Computed values

MgVPBr (space group No. 25) / r²SCAN / total magnetic moment per atom 0.75 Bohr magnetons per atom
WO2 (tungsten dioxide) (space group No. 194) / PET-MAD-S 1.6+D3(BJ) (machine-learned potential) / V/N 11.8 A^3/atom [observed: WO2 (P21/c): volume 11.09 Å³/atom (diffraction)]